Calculated properties

Calculations on Cu₃V₄S₈ in Cm, monoclinic with r²SCAN (remark: has imaginary modes; without LO-TO splitting) yield a top zone-centre optical mode of 396 cm-1. With r²SCAN, we obtain for Bi₂Cu(SeO₃)₄ in P2₁/c, monoclinic (remark: without LO-TO splitting) a top zone-centre optical mode of 825 cm-1. Calculations on Ba3TiMo2O9 in C2 with r²SCAN+U (remark: without LO-TO splitting) yield a top zone-centre optical mode of 734 cm-1. With r²SCAN+rVV10, we obtain for NaOH·H₂O in Pbca, orthorhombic (remark: without LO-TO splitting) a top zone-centre optical mode of 3700 cm-1. With r²SCAN+U, we obtain for dimanganese diphosphate (Mn₂P₂O₇) in P2₁/c, monoclinic (remark: without LO-TO splitting) a top zone-centre optical mode of 1170 cm-1. Experimentally, Ga (Cmce) has a highest zone-centre phonon of 246 cm⁻¹ (Raman scattering). Calculations on elemental gallium (Ga) in Cmce, orthorhombic with r²SCAN (remark: without LO-TO splitting) yield a top zone-centre optical mode of 242 cm-1. With r²SCAN, we obtain for CdSnGeAsP in P1, triclinic (remark: without LO-TO splitting) a top zone-centre optical mode of 325 cm-1. With r²SCAN+rVV10, we obtain for niobium oxide trifluoride (NbOF₃) in Cmcm, orthorhombic (remark: without LO-TO splitting) a top zone-centre optical mode of 951 cm-1. Calculations on Co(VO)₂(PO₄)₂ in P2₁/c, monoclinic with r²SCAN+U (remark: without LO-TO splitting) yield a top zone-centre optical mode of 1144 cm-1. With PBEsol+U, we obtain for Ba₃CaRu₂O₉ in P3̄m1, trigonal (remark: without LO-TO splitting) a top zone-centre optical mode of 776 cm-1. With r²SCAN, we obtain for K₂ThF₆ in P6̄2m, hexagonal (remark: without LO-TO splitting) a top zone-centre optical mode of 446 cm-1. With r²SCAN+rVV10, we obtain for GeSb₄S₇ in P3̄m1, trigonal (remark: has imaginary modes; without LO-TO splitting) a top zone-centre optical mode of 293 cm-1. With r²SCAN, we obtain for nickel monogermanide (NiGe) in P6₃/mmc, hexagonal (remark: without LO-TO splitting) a top zone-centre optical mode of 321 cm-1. Calculations on Ba₅Ru₂O₉(O₂) in C2/c, monoclinic with r²SCAN (remark: without LO-TO splitting) yield a top zone-centre optical mode of 872 cm-1. With r²SCAN, we obtain for Ir₂O₂F₃ in C2/c, monoclinic (remark: without LO-TO splitting) a top zone-centre optical mode of 785 cm-1. Calculations on Y₂FeCrO₆ in P2₁/c, monoclinic with r²SCAN+U (remark: without LO-TO splitting) yield a top zone-centre optical mode of 673 cm-1. Calculations on calcite-type iron(III) borate in R3̄c, rhombohedral with r²SCAN+U (remark: without LO-TO splitting) yield a top zone-centre optical mode of 1227 cm-1. With r²SCAN, we obtain for Ag2ZnSiS4 in Pmn21 (remark: without LO-TO splitting) a top zone-centre optical mode of 527 cm-1. With r²SCAN+rVV10, we obtain for Ho(OH)₂Cl in P2₁/m, monoclinic (remark: without LO-TO splitting) a top zone-centre optical mode of 3701 cm-1. With r²SCAN+rVV10, we obtain for InSb2Se3 in P-3m1 (remark: without LO-TO splitting) a top zone-centre optical mode of 206 cm-1. With r²SCAN+rVV10, we obtain for magnesium hexafluoroarsenate (Mg(AsF₆)₂) in P1̄, triclinic (remark: without LO-TO splitting) a top zone-centre optical mode of 775 cm-1. With r²SCAN+U, we obtain for farringtonite-type cobaltous phosphate (remark: without LO-TO splitting) a top zone-centre optical mode of 1113 cm-1. Calculations on Sr3Zn2P4 in C2/m with r²SCAN (remark: without LO-TO splitting) yield a top zone-centre optical mode of 421 cm-1. With r²SCAN, we obtain for Na₃P₃O₆N₃H₃·H₂O in C2, monoclinic (remark: without LO-TO splitting) a top zone-centre optical mode of 3422 cm-1.